Compound & Symmetry & System & Method & Remark & Result & experiment \\
\hline
tetragonal Rb4HCl3 & No. 123 & - & PET-OMat-S (machine-learned potential) & - & volume 36 Å³/atom & - \\
InGaAl2O6 & R3 & +1.6% biaxial strain in the (0001) plane & DFT-PBE & doubtful & harmonic mean of the directional hole effective masses 3.040 mₑ & - \\
NbRu2Al & Fm-3m & - & DFT-r2SCAN & - & electronic DOS in a window of about ±0.2 eV centered on the Fermi energy 0.040 states/eV per atom; Hill shear modulus 133.9 GPa; Hill Young's modulus E_H 340.8 GPa; C11 438.1 GPa; C12 155.1 GPa; C44 129.1 GPa & - \\
InSc2BN4 & Cm & +1.5% biaxial strain in the (010) plane & DFT-PBEsol & - & theoretical E_gap 0.8 eV & - \\
cubic NbMoCo4 & No. 216 & -1.2% (001) biaxial strain & DFT-PBEsol & - & volume 12 Å³/atom & - \\
trigonal TaW3S6Te2 & No. 156 & +0.75% uniaxial deformation along [1-100] & PBE+D3(BJ) & - & unit-cell edge length a 3.247 angstrom; c lattice constant 25.26 angstrom; crystal density 8.543 g/cm^3; average nearest-neighbor distance ⟨d_NN⟩ 2.482 angstrom; distance from sulfur to the closest atom in its first coordination shell 2.405 angstrom; longest S bond length in the first coordination shell 2.435 angstrom & - \\
orthorhombic Cd3MgS4 & No. 65 & - & DFT-PBEsol & - & volume 19 Å³/atom & - \\
W2S3Se & - & sheet, +1% uniaxial strain along a shortest lattice vector & DFT-r2SCAN & doubtful & ionisation energy 5.5 eV & - \\
hexagonal Ti4CrN3 & No. 194 & fixed Ti4AlN3 cell & DFT-PBEsol & - & average nearest-neighbor distance ⟨d_NN⟩ 2.173 angstrom; mean bond length between the Cr site and its 12 nearest neighbours 2.868 angstrom & - \\
orthorhombic MnFePtCo & No. 47 & +0.5% (100) biaxial strain & DFT-PBEsol & - & unit-cell edge length a 3.672 angstrom; b 3.678 angstrom; c lattice constant 7.150 angstrom; crystal density 12.55 g/cm^3; average nearest-neighbor distance ⟨d_NN⟩ 2.562 angstrom; distance from manganese to the closest atom in its first coordination shell 2.562 angstrom & - \\
β-CsCl & - & -0.5% uniaxial deformation along [111] & DFT-PBE & - & volume 44 Å³/atom & unstrained CsCl (Fm-3m): volume 43.24 Å³/atom (diffraction) \\
Ge2Si & P3m1 & +1.5% uniaxial strain along [11-20] & PET-MAD-S 1.6 (machine-learned potential) & - & volume 22 Å³/atom & - \\
hexagonal YAgGe & No. 189 & -1% uniaxial deformation along [11-20] & DFT-r2SCAN & - & unit-cell edge length a 7.131 angstrom; c lattice constant 4.222 angstrom; crystal density 7.263 g/cm^3; average nearest-neighbor distance ⟨d_NN⟩ 2.793 angstrom; distance from germanium to the closest atom in its first coordination shell 2.703 angstrom; longest Ge bond length in the first coordination shell 3.011 angstrom & - \\
monoclinic Al4GaP4Sb & No. 8 & -3% (001) biaxial strain & DFT-PBE & doubtful: the gap is so narrow that the bands may be inverted & harmonic mean of the directional hole effective masses 0.314 mₑ & - \\
trigonal SbBAs2 & No. 164 & - & DFT (LDA) & - & formation energy from the elements 0.3 eV per atom & - \\
BaAl2ZrO6 & P4/mmm & - & PW91 & - & theoretical direct gap E_g,dir 2.091 eV & - \\